First-principles data

AuInSn (space group P42/mmc) by PET-OMAD-S (machine-learned potential) -> polycrystalline shear modulus in the Voigt-Reuss-Hill approximation 7.70 GPa, E_VRH 22.24 GPa, stiffness matrix element C11 78.36 GPa, stiffness matrix element C12 64.42 GPa, stiffness matrix element C13 57.02 GPa, stiffness matrix element C33 82.19 GPa
BaGa3Al (space group I4mm) by MACE-MPA-0 (machine-learned potential) -> polycrystalline shear modulus in the Voigt-Reuss-Hill approximation 28.58 GPa, E_VRH 71.57 GPa, stiffness matrix element C11 78.57 GPa, stiffness matrix element C12 29.66 GPa, stiffness matrix element C13 36.31 GPa, stiffness matrix element C33 71.61 GPa
Ac4Ag4O4SeS3 (space group I4mm) by MACE-MPA-0 (machine-learned potential) -> polycrystalline shear modulus in the Voigt-Reuss-Hill approximation 33.63 GPa, E_VRH 87.39 GPa, stiffness matrix element C11 137.3 GPa, stiffness matrix element C12 47.53 GPa, stiffness matrix element C13 49.37 GPa, stiffness matrix element C33 95.04 GPa
RbLiSnCl6 (space group P312) by SevenNet-l3i5+D3(BJ) (machine-learned potential) -> polycrystalline shear modulus in the Voigt-Reuss-Hill approximation 7.07 GPa, E_VRH 18.51 GPa, stiffness matrix element C11 31.31 GPa, stiffness matrix element C12 13.50 GPa, stiffness matrix element C13 12.20 GPa, stiffness matrix element C33 16.46 GPa
Li5CaZn5Sn (space group Cm) by PET-MAD-S 1.6 (machine-learned potential) -> polycrystalline shear modulus in the Voigt-Reuss-Hill approximation 12.80 GPa, E_VRH 34.05 GPa, frequency of the highest optical mode at Γ in the computed cell 399.4 1/cm, ν_VRH 0.330, longitudinal wave speed c_L in a polycrystal 3.512 km/s, v_t (polycrystal) 1.768 km/s
Na5HCl4 (space group I4/mmm) by SevenNet-l3i5 (machine-learned potential) -> polycrystalline shear modulus in the Voigt-Reuss-Hill approximation 13.70 GPa, E_VRH 34.33 GPa, stiffness matrix element C11 42.21 GPa, stiffness matrix element C12 16.22 GPa, stiffness matrix element C13 11.93 GPa, stiffness matrix element C33 44.05 GPa
YGaN2 (space group P3m1) by PET-OMAD-S (machine-learned potential) -> polycrystalline shear modulus in the Voigt-Reuss-Hill approximation 35.74 GPa, E_VRH 98.28 GPa, stiffness matrix element C11 183.7 GPa, stiffness matrix element C12 101.4 GPa, stiffness matrix element C13 107.1 GPa, stiffness matrix element C33 179.9 GPa
TaRhNiZn (space group I-4m2) by PET-OMat-S (machine-learned potential) -> polycrystalline shear modulus in the Voigt-Reuss-Hill approximation 65.10 GPa, E_VRH 176.1 GPa, stiffness matrix element C11 232.9 GPa, stiffness matrix element C12 193.0 GPa, stiffness matrix element C13 159.9 GPa, stiffness matrix element C33 299.9 GPa
InSnAu4Sb2Bi4 (space group Pm) by MACE-MPA-0 (machine-learned potential) -> polycrystalline shear modulus in the Voigt-Reuss-Hill approximation 5.44 GPa, E_VRH 15.77 GPa, frequency of the highest optical mode at Γ in the computed cell 119.3 1/cm, E_mix (ref. InAu2SbBi2 and SnAu2SbBi2, both R3m) -0.651 meV/atom, ν_VRH 0.449, longitudinal wave speed c_L in a polycrystal 2.376 km/s
Fe4Pt3CuNi (space group Cm) by PET-OMat-S (machine-learned potential) -> polycrystalline shear modulus in the Voigt-Reuss-Hill approximation 70.39 GPa, E_VRH 183.2 GPa, frequency of the highest optical mode at Γ in the computed cell 238.6 1/cm, E_mix (ref. Fe4Pt3Ni2 and Fe4Pt3Cu2, both C2/m) -1.341 meV/atom, ν_VRH 0.301, longitudinal wave speed c_L in a polycrystal 4.362 km/s
Cd3Zn5Se4Te4 (space group R3m) by PBEsol -> polycrystalline shear modulus in the Voigt-Reuss-Hill approximation 19.50 GPa, E_VRH 51.85 GPa, stiffness matrix element C11 78.39 GPa, stiffness matrix element C12 35.93 GPa, stiffness matrix element C13 33.63 GPa
Al2S3 (space group I4_1md) by r2SCAN -> polycrystalline shear modulus in the Voigt-Reuss-Hill approximation 22.23 GPa, E_VRH 54.95 GPa, stiffness matrix element C11 88.08 GPa, stiffness matrix element C12 12.24 GPa, stiffness matrix element C13 14.13 GPa, stiffness matrix element C33 59.54 GPa
TiNbCAs (space group P-3m1) by PET-MAD-S 1.6 (machine-learned potential) -> polycrystalline shear modulus in the Voigt-Reuss-Hill approximation 118.2 GPa, E_VRH 287.2 GPa, stiffness matrix element C11 293.1 GPa, stiffness matrix element C12 85.46 GPa, stiffness matrix element C13 111.3 GPa, stiffness matrix element C33 312.3 GPa
Cs2AlH5 (space group P4/mmm) by PBEsol -> polycrystalline shear modulus in the Voigt-Reuss-Hill approximation 15.74 GPa, E_VRH 37.36 GPa, stiffness matrix element C11 42.85 GPa, stiffness matrix element C12 -0.45 GPa, stiffness matrix element C13 11.33 GPa, stiffness matrix element C33 53.57 GPa
Ti5Cu2Ni (space group I4/mmm) by r2SCAN -> polycrystalline shear modulus in the Voigt-Reuss-Hill approximation 21.83 GPa, E_VRH 62.21 GPa, ν_VRH 0.425, longitudinal wave speed c_L in a polycrystal 5.251 km/s, v_t (polycrystal) 1.895 km/s, Debye temperature from elastic wave velocities 262.7 K
La2IrRu2Ni (space group C2/m) by SevenNet-l3i5 (machine-learned potential) -> polycrystalline shear modulus in the Voigt-Reuss-Hill approximation 30.13 GPa, E_VRH 83.97 GPa, frequency of the highest optical mode at Γ in the computed cell 200.7 1/cm, E_mix (ref. La2Ru3Ni and La2Ir3Ni, both R-3m) -9.938 meV/atom, ν_VRH 0.394, longitudinal wave speed c_L in a polycrystal 3.994 km/s
CsSrBi (space group P4/nmm) by MACE-MPA-0+D3(BJ) (machine-learned potential) -> polycrystalline shear modulus in the Voigt-Reuss-Hill approximation 6.77 GPa, E_VRH 17.78 GPa, stiffness matrix element C11 25.36 GPa, stiffness matrix element C12 10.28 GPa, stiffness matrix element C13 11.89 GPa, stiffness matrix element C33 23.57 GPa
V12As3P (space group Fm-3) by SevenNet-0 (machine-learned potential) -> polycrystalline shear modulus in the Voigt-Reuss-Hill approximation 36.50 GPa, E_VRH 102.2 GPa, frequency of the highest optical mode at Γ in the computed cell 224.5 1/cm, E_mix (ref. V3P and V3As, both Pm-3n) 5.464 meV/atom, ν_VRH 0.401, longitudinal wave speed c_L in a polycrystal 5.707 km/s
HfZr4PtS12 (space group C2/m) by PET-OMat-S+D3(BJ) (machine-learned potential) -> polycrystalline shear modulus in the Voigt-Reuss-Hill approximation 21.54 GPa, E_VRH 54.80 GPa, frequency of the highest optical mode at Γ in the computed cell 335.6 1/cm, E_mix (ref. Zr2PtS6 and HfZr2S6, both P-31m) 2.690 meV/atom, ν_VRH 0.272
Cu2CdGeSTe3 (space group Cm) by PET-MAD-S 1.6 (machine-learned potential) -> polycrystalline shear modulus in the Voigt-Reuss-Hill approximation 21.63 GPa, E_VRH 57.26 GPa, ν_VRH 0.324, longitudinal wave speed c_L in a polycrystal 3.797 km/s, v_t (polycrystal) 1.938 km/s, Debye temperature from elastic wave velocities 217.7 K
MgZn4Se4Te (space group Imm2) by PET-OMat-S (machine-learned potential) -> polycrystalline shear modulus in the Voigt-Reuss-Hill approximation 23.07 GPa, E_VRH 59.98 GPa, ν_VRH 0.300, longitudinal wave speed c_L in a polycrystal 4.118 km/s, v_t (polycrystal) 2.201 km/s, Debye temperature from elastic wave velocities 248.9 K
LaYAgAl (space group F-43m) by PET-OMAD-S (machine-learned potential) -> polycrystalline shear modulus in the Voigt-Reuss-Hill approximation 17.60 GPa, E_VRH 47.94 GPa, stiffness matrix element C11 67.61 GPa, stiffness matrix element C12 53.10 GPa, stiffness matrix element C44 31.37 GPa, ν_VRH 0.362
AlTe (space group C2/m) by HSE06+D3(BJ) -> polycrystalline shear modulus in the Voigt-Reuss-Hill approximation 19.76 GPa, E_VRH 48.92 GPa, ν_VRH 0.238
C (space group Fd-3m) by LDA -> polycrystalline shear modulus in the Voigt-Reuss-Hill approximation 540.4 GPa, E_VRH 1170 GPa, stiffness matrix element C11 1098 GPa, stiffness matrix element C12 150.8 GPa, stiffness matrix element C44 590.2 GPa, ν_VRH 0.082 [observed: shear modulus = 536 GPa (diamond, isotropic-solid value), Young's modulus = 1200 GPa (diamond, approximate value), C11 = 1080 GPa (diamond), C12 = 124 GPa (single crystal, 300 K), C44 = 578 GPa (diamond, single crystal, 298 K, adiabatic), Poisson's ratio = 0.07 (diamond, 298 K)]
TaSe2H (space group Cm) by r²SCAN+D3(BJ) -> polycrystalline shear modulus in the Voigt-Reuss-Hill approximation 34.84 GPa, E_VRH 86.16 GPa, stiffness matrix element C11 213.2 GPa, stiffness matrix element C12 60.56 GPa, stiffness matrix element C13 9.88 GPa, stiffness matrix element C33 46.95 GPa
Pt12Ni3Cu (space group P4/mmm) by EAM (force field) -> polycrystalline shear modulus in the Voigt-Reuss-Hill approximation 74.46 GPa, E_VRH 204.2 GPa, stiffness matrix element C11 332.1 GPa, stiffness matrix element C12 231.0 GPa, stiffness matrix element C13 230.9 GPa, stiffness matrix element C33 331.8 GPa
CdHg2S3 (space group Imm2) by Stillinger-Weber (force field) -> polycrystalline shear modulus in the Voigt-Reuss-Hill approximation 29.33 GPa, E_VRH 76.64 GPa, ν_VRH 0.306, longitudinal wave speed c_L in a polycrystal 3.947 km/s, v_t (polycrystal) 2.086 km/s, Debye temperature from elastic wave velocities 237.3 K
MgAl2O4 spinel by r2SCAN -> polycrystalline shear modulus in the Voigt-Reuss-Hill approximation 108.8 GPa, E_VRH 277.2 GPa, stiffness matrix element C11 289.2 GPa, stiffness matrix element C12 161.7 GPa, stiffness matrix element C44 155.7 GPa, ν_VRH 0.274 [observed: shear modulus = 104 GPa (spinel, ceramic, hot-pressed, theoretically dense), Young's modulus = 260 GPa (spinel, typical, dense ceramic), C11 = 292.2 GPa (spinel, single crystal), C12 = 154 GPa (spinel, 298 K), C44 = 154.8 GPa (spinel, single crystal, MHz ultrasonics), Poisson's ratio = 0.26 (spinel, polycrystal)]
PtNiSi (space group P4/nmm) by MACE-MPA-0 (machine-learned potential) -> polycrystalline shear modulus in the Voigt-Reuss-Hill approximation 42.28 GPa, E_VRH 118.5 GPa, stiffness matrix element C11 240.0 GPa, stiffness matrix element C12 186.3 GPa, stiffness matrix element C13 162.3 GPa, stiffness matrix element C33 312.7 GPa
half-Heusler TiNiGe (space group F-43m) by SevenNet-0 (machine-learned potential) -> polycrystalline shear modulus in the Voigt-Reuss-Hill approximation 33.37 GPa, E_VRH 92.88 GPa, stiffness matrix element C11 188.8 GPa, stiffness matrix element C12 120.0 GPa, stiffness matrix element C44 32.70 GPa, ν_VRH 0.392
Rb2NaLiTe2 (space group P-4m2) by PBEsol -> polycrystalline shear modulus in the Voigt-Reuss-Hill approximation 9.57 GPa, E_VRH 24.49 GPa, stiffness matrix element C11 33.38 GPa, stiffness matrix element C12 9.08 GPa, stiffness matrix element C13 13.74 GPa, stiffness matrix element C33 26.81 GPa
LaAg3In2 (space group P6_3/mmc) by PET-OMAD-S (machine-learned potential) -> polycrystalline shear modulus in the Voigt-Reuss-Hill approximation 14.20 GPa, E_VRH 39.96 GPa, stiffness matrix element C11 101.0 GPa, stiffness matrix element C12 73.99 GPa, stiffness matrix element C13 50.14 GPa, stiffness matrix element C33 98.80 GPa